| Compound | Symmetry | System | Theory | Result | expt. |
|---|---|---|---|---|---|
| monoclinic As3Sb | Pm, no. 6 | - | r2SCANh | theoretical band gap 0.00 eV | - |
| monoclinic Hg6STe5 | Cm, no. 8 | - | PET-OMat-S (machine-learned potential) | bulk modulus 34 GPa | - |
| monoclinic BiSbS3 | Cm, no. 8 | - | PET-MAD-S 1.6+D3(BJ) (machine-learned potential) | volume 25.0 Å³ per atom | - |
| Al4PAs3 | Pmm2 | - | MACE-MPA-0 (machine-learned potential) | lowest optical phonon at the zone centre (negative if imaginary) 91.20 cm⁻¹ | - |
| ZrSi5N8 | I-4 | +1.6% uniaxial strain along [100] | DFT (PBE) | volume 10.7 Å³ per atom | - |
| Zn3S2Se | C222 | - | HSE06@PBE | theoretical smallest direct gap 1.967 eV | - |
| trigonal LuYAl2O6 | P-3m1, no. 164 | - | MACE-MPA-0+D3(BJ) (machine-learned potential) | lowest optical phonon at the zone centre (negative if imaginary) 97.33 cm⁻¹ | - |
| rhombohedral NbMoCN | R3m, no. 160 | under biaxial strain of -1% in the (0001) plane | PET-OMat-S (machine-learned potential) | volume 10.8 Å³ per atom | - |
| orthorhombic CoCu | Imma, no. 74 | - | DFT (PBE) | net moment 0.81 μB per atom | - |
| LiMnO2 | Fddd | -2.25% biaxial strain in the (001) plane | SevenNet-0 (machine-learned potential) | energy relative to the unstrained cell 6.670 meV/atom; mean in-plane stress, positive in tension -5.242 GPa | - |
| trigonal Ga5AlPAs5 | P3m1, no. 156 | - | SevenNet-0 (machine-learned potential) | elastic constant C44 26.16 GPa | - |
| monoclinic HfSSe | P2/m, no. 10 | +1% uniaxial deformation along [001], cell otherwise fixed | PBE+D3(BJ) | lowest optical phonon at the zone centre (negative if imaginary) 56.82 cm⁻¹ | - |
| cubic BN | F-43m, no. 216 | - | DFT (PBEsol) | theoretical smallest direct gap 8.858 eV | BN (hexagonal (layered), P63/mmc): smallest direct gap = 6.42 eV (film, 300 K, photocurrent excitation spectroscopy) |
| Sr2BiTaO6 | Pmm2 | at 6 GPa | r2SCAN meta-GGA | volume 15.6 Å³ per atom | - |
| trigonal Cd2ZnS2Se | P3m1, no. 156 | under uniaxial strain of +3.6% in the [11-20] direction | DFT (PBE) | mean transverse strain -1.193 % | - |
| Ta5VC6 | P-3m1 | +3% uniaxial strain along [11-20] | DFT (PBEsol) | density of states within about 0.4 eV of the Fermi level 0.378 states/eV per atom | - |
| rhombohedral SnGe4SeTe4 | R3m, no. 160 | - | DFT (PBEsol) | volume 26.3 Å³ per atom | - |
| orthorhombic GeSiO4 | Cmmm, no. 65 | - | BLYP | volume 9.3 Å³ per atom | - |
| hexagonal MoSiC2 | P6_3mc, no. 186 | under biaxial strain of -1% in the (0001) plane | DFT-LDA | density of states within about 0.2 eV of the Fermi level 0.378 states/eV per atom | - |
| tetragonal KLaSn2O6 | P4/mmm, no. 123 | initialized in the P4/mmm phase | PBEsol+D3 | volume 13.6 Å³ per atom | - |
| hexagonal Zn2SbI | P-6m2, no. 187 | under 0.5 GPa | r2SCAN meta-GGA | density of states at the Fermi level 0.240 states/eV per atom; mean Fermi velocity 6.414 10⁵ m/s | - |
| NbW3Se6Te2 | Pm | +0.8% uniaxial strain along [010] | optB88-vdW | energy relative to the unstrained cell 0.638 meV/atom; uniaxial stress, positive in tension 1.099 GPa | - |
| monoclinic PbSi5C6 | Cm, no. 8 | - | PET-OMAD-S+D3(BJ) (machine-learned potential) | energy of formation 0.11 eV per atom | - |
| MgCdSSe | P3m1 | +1.2% biaxial strain in the (10-10) plane | HSE06@PBE | theoretical band gap 2.06 eV | - |
| C15 CsBi2 | - | - | r2SCAN+rVV10 | energy of formation -0.38 eV per atom | - |
| AlSb | - | - | DFT (PBEsol) | mean electronic relative permittivity 11.91; long-wavelength refractive index (mean over directions) 3.451; birefringence (extraordinary less ordinary index) 0.000 | electronic permittivity = 10.24, refractive index = 3.4 (zincblende, 300 K) |
| trigonal Zn8S5Se3 | P3m1, no. 156 | under biaxial strain of +1% in the (0001) plane | Stillinger-Weber (force field) | volume 21.2 Å³ per atom | - |
| trigonal HfTaAlC | P-3m1, no. 164 | +2.4% uniaxial deformation along [0001], cell otherwise fixed | DFT (PBE) | mean distance to the nearest neighbour 2.404 Å; shortest distance from Al to its first shell of neighbours 2.931 Å; longest distance from Al to its first shell of neighbours 3.186 Å | - |
| cubic FePtNi6 | Fm-3m, no. 225 | - | DFT (PBEsol) | density of states within about 0.2 eV of the Fermi level 1.147 states/eV per atom; spin polarisation near the Fermi level -67.95 %; largest spin moment on one atom 2.966 μB | - |
| rhombohedral Sc2O3 | R3m, no. 160 | under uniaxial strain of +1.2% in the [11-20] direction | CHGNet 0.3.0 (machine-learned potential) | energy relative to the unstrained cell 0.687 meV/atom; uniaxial stress, positive in tension 1.456 GPa | - |
| tetragonal Ir2Pt2AlAs | P4mm, no. 99 | - | LAK | volume 16.2 Å³ per atom | - |
| VTaC2 | P4/mmm | - | AM05 | volume 10.0 Å³ per atom | - |